crystal  space group  system  experimental value  theory  remark  result
Ni3Ta  I4/mmm  on the lattice of Ni3Fe  -  revPBE  -  net moment 0.00 μB per atom
PbSrHfNbO₆  F4̄3m  biaxially strained by -1% in the (001) plane  -  MACE-MPA-0 (machine-learned potential)  -  volume 13.9 Å³ per atom
Fe₃Ni₂  P4/mmm  biaxially strained by +2.4% in the (001) plane  -  GGA-PBE  -  strain normal to the (001) plane -2.513 %
ordered SnS₀.₅Se₀.₅  Pmn2₁  -  -  DFT-LDA  without LO-TO splitting  top optical phonon 248 cm⁻¹
AlB3N4  P-4m2  +3% biaxial strain in the (110) plane  -  PET-OMat-S (machine-learned potential)  -  volume 7.3 Å³ per atom
Mo₆GaP  Pm3̄  -  -  GGA-PBE  -  density 9.485 g/cm³; mean distance to the nearest neighbour 2.507 Å; lattice constant a 4.911 Å; mean distance from the P site to its 12 nearest neighbours 2.739 Å
ordered InTe₀.₆S₀.₄  I4/mmm  -  -  GGA-PBE  -  density of states within about 0.2 eV of the Fermi level 0.397 states/eV per atom
GeInSbS₄  I4̄m2  -  -  DFT-LDA  doubtful  density of states within about 0.2 eV of the Fermi level 0.099 states/eV per atom
zirconium germanate  Pmma  -  -  SevenNet-0 (machine-learned potential)  -  energy of formation -2.42 eV per atom
Ca₃Zr₃Sn₂C₂  P4̄m2  same cell size and shape as Sr₃Zr₃Sn₂C₂  -  GGA-PBEsol  -  mean distance to the nearest neighbour 2.576 Å; mean distance from the Ca site to its 2 nearest neighbours 2.489 Å
NaCrS₂O₈  C2/m  -  -  PBE+U  -  largest spin moment on one atom 2.920 μB
WMoO6  P4/mmm  -  -  PET-OMat-S (machine-learned potential)  -  elastic constant C44 76.14 GPa
Ta₂NbC₃  P6̄m2  -2% axial strain in the [0001] direction  -  r²SCAN+rVV10  -  density of states within about 0.4 eV of the Fermi level 0.401 states/eV per atom
YSc₂Al₂Sb₅  R3m  -  -  GGA-PBE  -  volume 25.8 Å³ per atom
monoclinic sodium hydroxide  P2₁/m  biaxially strained by +1% in the (001) plane  unstrained NaOH (P21/m): volume 10.98 Å³/atom (diffraction)  GGA-PBE  -  volume 11.3 Å³ per atom
NiAs-type vanadium monosulfide  -  -  formation enthalpy -188 kJ/mol (B8, 298 K)  MACE-MPA-0 (machine-learned potential)  -  energy of formation -0.86 eV per atom
CaSrZr₂O₆  P4/mmm  -  -  GGA-PBE  -  calculated band gap 3.30 eV
Na₂CrMnO₄  C2/c  -  -  r²SCAN  -  largest spin moment on one atom 3.750 μB
LaH₂F  P6/mmm  -3% axial strain in the [112̄0] direction  -  WC  -  energy relative to the unstrained cell 4.899 meV/atom; uniaxial stress, positive in tension -3.115 GPa
HfTi₃V₂N₆  Pmm2  -  -  rSCAN  doubtful: it includes the strain energy of another functional's geometry  energy of formation -1.72 eV per atom
indium vanadate  I4₁/a  +1.5% axial strain in the [110] direction  -  HSE  -  calculated smallest direct gap 3.112 eV
Zr₃SiO₈  P2/m  -  -  LAK  -  mean electron mass 0.76 electron masses
β-cristobalite silicon dioxide  I4̄2d  biaxially strained by -0.5% in the (001) plane  unstrained SiO2 (P3221): volume 12.54 Å³/atom (diffraction)  BKS (force field)  -  volume 16.8 Å³ per atom
yttrium niobate  P4̄m2  2 GPa  -  rVV10  doubtful  hole mass (harmonic mean over directions) 1.377 m_e